First-principles data

InAl$_{2}$AsBi$_{2}$ [Cm]
functional: PET-MAD-S 1.6 (machine-learned potential)
remark: without LO-TO splitting
highest zone-center phonon frequency: 330 cm-1

SnAl$_{3}$ [Pm$\bar{3}$n]
functional: WC
remark: without LO-TO splitting
highest zone-center phonon frequency: 330 cm-1

B2 YMg
functional: PET-MAD-S 1.6 (machine-learned potential)
remark: without LO-TO splitting
highest zone-center phonon frequency: 228 cm-1

cubic potassium antimonide
functional: DFT-r2SCAN
remark: without LO-TO splitting
highest zone-center phonon frequency: 118 cm-1

Fe$_{8}$Mo$_{3}$Ti [P3m1]
functional: EAM (force field)
remark: without LO-TO splitting
highest zone-center phonon frequency: 419 cm-1

chalcopyrite silver aluminium selenide
functional: PET-OMAD-S+D3(BJ) (machine-learned potential)
remark: without LO-TO splitting
highest zone-center phonon frequency: 363 cm-1

Cs3MgCl5 [I4/mcm]
functional: DFT-PBEsol
remark: without LO-TO splitting
highest zone-center phonon frequency: 383 cm-1

AlGaN2 [P3m1]
functional: DFT-PBEsol
remark: without LO-TO splitting
highest zone-center phonon frequency: 700 cm-1

CuK$_{4}$As$_{2}$ [R$\bar{3}$m]
functional: PET-OMat-S (machine-learned potential)
remark: without LO-TO splitting
highest zone-center phonon frequency: 308 cm-1

wurtzite boron phosphide, pressure: 2.5 GPa
functional: DFT-PBEsol
remark: without LO-TO splitting
highest zone-center phonon frequency: 819 cm-1
experimental value: BP (zinc blende, F-43m) at ambient pressure: highest zone-centre phonon 794 cm⁻¹ (300 K, Raman scattering)

HZO [P$\bar{4}$m2], strained +4.5% in shear between [001] and [110]
functional: DFT-PBEsol
remark: without LO-TO splitting
highest zone-center phonon frequency: 658 cm-1

Al$_{3}$GaSc$_{4}$N$_{8}$ [Pm]
functional: PET-OMAD-S (machine-learned potential)
remark: without LO-TO splitting
highest zone-center phonon frequency: 758 cm-1

Ga4B3Sb7 [R3m]
functional: PET-OMat-S (machine-learned potential)
remark: without LO-TO splitting
highest zone-center phonon frequency: 553 cm-1

PtZrS$_{4}$ [C2/m], +1.6% [001] uniaxial strain
functional: PET-OMAD-S+D3(BJ) (machine-learned potential)
remark: without LO-TO splitting
highest zone-center phonon frequency: 352 cm-1

NbTaAs$_{2}$ [Imm2], (001) plane strained biaxially by -0.5%
functional: DFT-PBEsol
remark: without LO-TO splitting
highest zone-center phonon frequency: 278 cm-1

cubic perovskite KNiF3 [Pm-3m], +0.75% biaxial strain in the (001) plane
functional: MACE-MPA-0 (machine-learned potential)
remark: not the ground state; without LO-TO splitting
highest zone-center phonon frequency: 407 cm-1
experimental value: unstrained KNiF3 (Pm-3m): highest zone-centre phonon 448 cm⁻¹ (at room temperature, by infrared reflectivity)